{"compound": "tetragonal GaSb", "space_group": "P4/mmm", "system": "at the lattice parameters of AlSb", "method": "GGA-PBEsol", "remark": "without LO-TO splitting", "highest optical phonon frequency at Γ [cm⁻¹]": 122, "measured": "GaSb (F-43m): highest zone-centre phonon = 226 cm⁻¹ (by Raman scattering, on a bulk sample)"}
{"compound": "orthorhombic In₂AlAsSb₂", "space_group": "Imm2", "method": "SevenNet-0 (machine-learned potential)", "remark": "without LO-TO splitting", "highest optical phonon frequency at Γ [cm⁻¹]": 296}
{"compound": "tetragonal HfSiO₄", "space_group": "I4₁/a", "system": "at the lattice parameters of HfGeO₄", "method": "GGA-PBEsol", "remark": "without LO-TO splitting", "highest optical phonon frequency at Γ [cm⁻¹]": 798, "measured": "unstrained HfSiO4 (I41/amd): highest zone-centre phonon = 1018 cm⁻¹ (Raman spectroscopy)"}
{"compound": "orthorhombic Cu₂ClBr", "space_group": "Amm2", "method": "PET-MAD-S 1.6 (machine-learned potential)", "remark": "without LO-TO splitting", "highest optical phonon frequency at Γ [cm⁻¹]": 202}
{"compound": "HfZrO4", "space_group": "P-4m2", "system": "-1.5% biaxial strain in the (001) plane", "method": "DFT-LDA", "remark": "without LO-TO splitting", "highest optical phonon frequency at Γ [cm⁻¹]": 697}
{"compound": "tetragonal KScTi₂O₆", "space_group": "P4/mmm", "method": "MACE-MPA-0 (machine-learned potential)", "remark": "without LO-TO splitting", "highest optical phonon frequency at Γ [cm⁻¹]": 808}
{"compound": "spinel CdAl₂S₄", "space_group": "Fd3̄m", "method": "GGA-PBEsol", "remark": "without LO-TO splitting", "highest optical phonon frequency at Γ [cm⁻¹]": 432, "measured": "CdAl2S4 (I-4): highest zone-centre phonon = 446.9 cm⁻¹ (single crystal, Raman scattering at room temperature)"}
{"compound": "tetragonal GaGeSbTe₄", "space_group": "I4̄m2", "method": "PET-OMAD-S (machine-learned potential)", "remark": "without LO-TO splitting", "highest optical phonon frequency at Γ [cm⁻¹]": 144}
{"compound": "trigonal Mg₄GeSiO₈", "space_group": "P3m1", "method": "rigid-ion Morse (force field)", "remark": "without LO-TO splitting", "highest optical phonon frequency at Γ [cm⁻¹]": 887}
{"compound": "hexagonal VB₂", "system": "-1.6% [11̄00] uniaxial strain", "method": "GGA-PBEsol", "remark": "without LO-TO splitting", "highest optical phonon frequency at Γ [cm⁻¹]": 978}
{"compound": "monoclinic WTa₅N₆", "space_group": "C2/m", "method": "MACE-MPA-0 (machine-learned potential)", "remark": "without LO-TO splitting", "highest optical phonon frequency at Γ [cm⁻¹]": 484}
{"compound": "rhombohedral Sc₂InGaS₆", "space_group": "R3", "method": "vdW-DF-cx", "remark": "without LO-TO splitting", "highest optical phonon frequency at Γ [cm⁻¹]": 344}
{"compound": "orthorhombic NaLiCu₂S₂", "space_group": "Immm", "method": "GGA-PBEsol", "remark": "without LO-TO splitting", "highest optical phonon frequency at Γ [cm⁻¹]": 427}
{"compound": "CuPt-ordered Ga2PAs", "space_group": "R3m", "method": "GFN1-xTB (tight binding)", "remark": "without LO-TO splitting", "highest optical phonon frequency at Γ [cm⁻¹]": 303}
{"compound": "Al3P2As", "space_group": "P3m1", "method": "DFT-LDA", "remark": "without LO-TO splitting", "highest optical phonon frequency at Γ [cm⁻¹]": 440}
{"compound": "Zr5Bi3Sb", "space_group": "P63/mcm", "method": "MACE-MPA-0 (machine-learned potential)", "remark": "without LO-TO splitting", "highest optical phonon frequency at Γ [cm⁻¹]": 224}